First-principles data

| Formula | Space group | System | Theory | Remark | Result | experimental value |
|---|---|---|---|---|---|---|
| Hf | Fm-3m | - | LAK | - | electronic DOS in a window of about ±0.2 eV centered on the Fermi energy 1.209 states/eV per atom; avg. Fermi velocity vF 4.500 10⁵ m/s; arithmetic mean of the Voigt and Reuss shear moduli 57.49 GPa; Young's modulus (Voigt–Reuss–Hill average) 146.4 GPa; elastic stiffness constant C11 143.1 GPa; elastic stiffness constant C12 89.86 GPa | Hf (P63/mmc): shear modulus 55.8 GPa (polycrystal, 293 K); Hf (hcp, P63/mmc): Young's modulus 138 GPa |
| ordered Pd2Ge0.5Si0.5 | P-6m2 | - | PBEsol | - | electronic DOS in a window of about ±0.2 eV centered on the Fermi energy 0.513 states/eV per atom | - |
| MgNbO3 (magnesium niobium oxide) | Pm-3m | - | PBEsol | - | electronic DOS in a window of about ±0.2 eV centered on the Fermi energy 0.286 states/eV per atom | - |
| hcp Ag | P63/mmc | -2.4% biaxial strain in the (0001) plane | PBE | - | electronic DOS in a window of about ±0.2 eV centered on the Fermi energy 0.285 states/eV per atom; avg. Fermi velocity vF 13.53 10⁵ m/s; half-trace of the in-plane stress tensor (compression negative) -4.688 GPa | - |
| Mn-Fe-Ni compound Mn3FeNi4 | P4/mmm | +2% biaxial strain in the (001) plane | PBEsol | - | electronic DOS in a window of about ±0.2 eV centered on the Fermi energy 0.820 states/eV per atom; DOS spin polarization near EF -60.28 %; maximum local spin moment 3.434 μ_B; strain energy Es 2.102 meV/atom; half-trace of the in-plane stress tensor (compression negative) 1.159 GPa | - |
| HfPtSe3Te | P3m1 | +2% biaxial strain in the (0001) plane, other dimensions held | PBE+D3(BJ) | - | electronic DOS in a window of about ±0.2 eV centered on the Fermi energy 0.192 states/eV per atom; strain energy Es 8.763 meV/atom; half-trace of the in-plane stress tensor (compression negative) 2.909 GPa | - |
| Ni-Fe compound NiFe | Pm-3m | at 7.5 GPa | SCAN | - | electronic DOS in a window of about ±0.2 eV centered on the Fermi energy 1.174 states/eV per atom; DOS spin polarization near EF -75.30 %; maximum local spin moment 3.010 μ_B | NiFe (alloy, Fm-3m) at ambient pressure: ordered moment 2.6 μB (for Fe, neutron diffuse scattering) |
| Ti2Nb2CN3 | Pmmm | +0.5% uniaxial strain along [010] | PBEsol | - | electronic DOS in a window of about ±0.2 eV centered on the Fermi energy 0.400 states/eV per atom; strain energy Es 0.446 meV/atom; stress along the uniaxial loading direction (positive for tension) 3.180 GPa | - |
| Hg3SSeTe | Imm2 | - | PBEsol | - | electronic DOS in a window of about ±0.2 eV centered on the Fermi energy 0.450 states/eV per atom | - |
| Sc2Nb2Al3 | P6/mmm | - | PBEsol | - | electronic DOS in a window of about ±0.2 eV centered on the Fermi energy 0.641 states/eV per atom | - |
| Pt2As (platinum arsenide) | P4/nmm | - | PBE | - | electronic DOS in a window of about ±0.2 eV centered on the Fermi energy 0.516 states/eV per atom | - |
| B2NAs | C2/m | -3% biaxial strain in the (001) plane, other dimensions held | r2SCAN | - | electronic DOS in a window of about ±0.2 eV centered on the Fermi energy 0.105 states/eV per atom | - |
| TaMoSSe3 | P3m1 | +1% biaxial strain in the (0001) plane | PBE | - | electronic DOS in a window of about ±0.2 eV centered on the Fermi energy 0.445 states/eV per atom | - |
| NaLiNbS2 | P3m1 | - | vdW-DF-cx | - | electronic DOS in a window of about ±0.2 eV centered on the Fermi energy 0.450 states/eV per atom | - |
| In-Sn compound InSn | Cmme | at 1 GPa | PBEsol | - | electronic DOS in a window of about ±0.2 eV centered on the Fermi energy 0.469 states/eV per atom; avg. Fermi velocity vF 10.33 10⁵ m/s | - |
| PbGe2SnTe5 | P3m1 | at 0.5 GPa | LDA | doubtful | electronic DOS in a window of about ±0.2 eV centered on the Fermi energy 0.509 states/eV per atom | - |